Computed values

Crystal & Symmetry & System & Method & Remark & Result & experiment \\
\hline
Ba$_4$OCl$_6$ & P6$_3$mc, No. 186 & - & r2SCAN+rVV10 & - & mean phonon frequency ⟨ω⟩ for Ba atoms 92 cm^-1; mean phonon frequency ⟨ω⟩ for O atoms 322 cm^-1; mean phonon frequency ⟨ω⟩ for Cl atoms 139 cm^-1 & - \\
Nb$_2$Rh$_2$InSb & I$\bar{4}$2d, No. 122 & p-type carriers & HSE06 + spin-orbit coupling & - & Seebeck coefficient S at T = 300 K and doping concentration 1e+18 cm⁻³ 398 uV/K; Seebeck coefficient S at T = 300 K and doping concentration 1e+19 cm⁻³ 215 uV/K; Seebeck coefficient S at T = 300 K and doping concentration 1e+20 cm⁻³ 97 uV/K; Seebeck coefficient S at T = 300 K and doping concentration 1e+21 cm⁻³ 32 uV/K & - \\
coesite (SiO$_2$) & C2/c, No. 15 & - & DFT (r2SCAN) & - & mean atomic volume 11 Å³ per atom & volume = 11.38 Å³/atom (diffraction) \\
TlP$_5$ & Pmc2$_1$, No. 26 & 300 K & DFT (r2SCAN) & - & ω at 50% κ$_{ph}$ accumulation (100 nm grains) 131 cm^-1; ω at 90% κ$_{ph}$ accumulation (100 nm grains) 297 cm^-1 & - \\
Mg2Cd2TeSe3 & C2 & holes & HSE06 + spin-orbit coupling & - & Seebeck coefficient S at T = 900 K and doping concentration 1e+18 cm⁻³ 710 uV/K; Seebeck coefficient S at T = 900 K and doping concentration 1e+19 cm⁻³ 512 uV/K; Seebeck coefficient S at T = 900 K and doping concentration 1e+20 cm⁻³ 317 uV/K; Seebeck coefficient S at T = 900 K and doping concentration 1e+21 cm⁻³ 143 uV/K & - \\
Hf$_6$Rh$_7$Ga$_{16}$ & Fm$\bar{3}$m, No. 225 & - & DFT (r2SCAN) & has imaginary modes; without LO-TO splitting & maximum zone-center phonon frequency (no LO-TO splitting) 259 cm^-1 & - \\
Fe$_3$Ni$_4$ & Immm, No. 71 & - & DFT (r2SCAN) & - & √⟨u²⟩ per Cartesian component for Fe at 298 K 0.070 angstrom; √⟨u²⟩ per Cartesian component for Ni at 298 K 0.070 angstrom & - \\
SnWO$_4$ & P2$_1$3, No. 198 & - & DFT (r2SCAN) & - & ω$_{max}$ 975 cm^-1; average phonon frequency ⟨ω⟩ 334 cm^-1; Debye temperature from the mean lattice vibrational frequency 641 K; largest gap in the phonon spectrum 447 cm^-1; ZPE 62.2 meV atom⁻¹; constant-volume specific heat (Cv, 298 K) 0.318 kJ/(kg K) & - \\
CaB12H12 & C2/c & electrons & HSE06 + spin-orbit coupling & - & Seebeck coefficient S at T = 300 K and doping concentration 1e+18 cm⁻³ -435 uV/K; Seebeck coefficient S at T = 300 K and doping concentration 1e+19 cm⁻³ -242 uV/K; Seebeck coefficient S at T = 300 K and doping concentration 1e+20 cm⁻³ -85 uV/K; Seebeck coefficient S at T = 300 K and doping concentration 1e+21 cm⁻³ -18 uV/K & - \\
RbLiZn$_2$O$_3$ & P4$_2$/mnm, No. 136 & 300 K & DFT (r2SCAN) & - & median group velocity of heat-carrying phonons along the direction of highest thermal conductivity 1.6 km/s; median τ$_{ph}$ (heat carriers, highest-κ direction) 6.8 ps & - \\
Gd3(BO3)2F3 & C2/c & - & DFT (r2SCAN) & - & vibrational free energy F$_{vib}$ at T = 50 K 79 meV atom⁻¹; vibrational free energy F$_{vib}$ at T = 100 K 78 meV atom⁻¹; vibrational free energy F$_{vib}$ at T = 200 K 68 meV atom⁻¹; vibrational free energy F$_{vib}$ at T = 298 K 52 meV atom⁻¹; vibrational free energy F$_{vib}$ at T = 600 K -33 meV atom⁻¹; vibrational free energy F$_{vib}$ at T = 1000 K -199 meV atom⁻¹ & - \\
LiNbO3-type ZnSnO$_3$ & - & p-type carriers & r2SCAN + spin-orbit coupling & - & maximum PF/τ at 300 K 22 ×10¹⁰ W/(m K² s); maximum PF/τ at 600 K 35 ×10¹⁰ W/(m K² s); maximum PF/τ at 900 K 38 ×10¹⁰ W/(m K² s) & - \\
BaCa2Bi2O7 & I4/mmm & - & DFT (r2SCAN) & has imaginary modes & lowest phonon frequency ω$_{min}$ (imaginary shown as negative) -397 cm^-1 & - \\
NdOF & Pnma, No. 62 & - & DFT (r2SCAN) & - & ω$_{max}$ 588 cm^-1; maximum ω$_{LO}$(Γ) 588 cm^-1; average phonon frequency ⟨ω⟩ 266 cm^-1; Debye temperature from the mean lattice vibrational frequency 511 K; largest gap in the phonon spectrum 45 cm^-1; ZPE 49.5 meV atom⁻¹ & - \\
CsPt2Se3 & R-3m & - & r2SCAN+rVV10 & without LO-TO splitting & maximum zone-center phonon frequency (no LO-TO splitting) 228 cm^-1 & - \\
AuGe$_2$S$_2$ & C2/m, No. 12 & - & r2SCAN + spin-orbit coupling & The undoped crystal's own electrons and holes change the coefficient by 10 μV/K or more up to 10²¹ per cm³ at 300 K, up to 10²¹ at 600 K and up to 10²¹ at 900 K, and the second set's often at heavier doping and lower temperature too. Those values hang on the overlap, and on giving electrons and holes the same relaxation time. r2SCAN can close a real gap. HSE06 gives these bands no gap & σ/τ (undoped, best-conducting axis, 300 K) 230 ×10¹⁸ per Ω m s; σ/τ (undoped, best-conducting axis, 600 K) 230 ×10¹⁸ per Ω m s; σ/τ (undoped, best-conducting axis, 900 K) 230 ×10¹⁸ per Ω m s; intrinsic conductivity per relaxation time σ/τ at 300 K along the second most conductive axis 86 ×10¹⁸ per Ω m s; intrinsic conductivity per relaxation time σ/τ at 600 K along the second most conductive axis 83 ×10¹⁸ per Ω m s; intrinsic conductivity per relaxation time σ/τ at 900 K along the second most conductive axis 81 ×10¹⁸ per Ω m s & - \\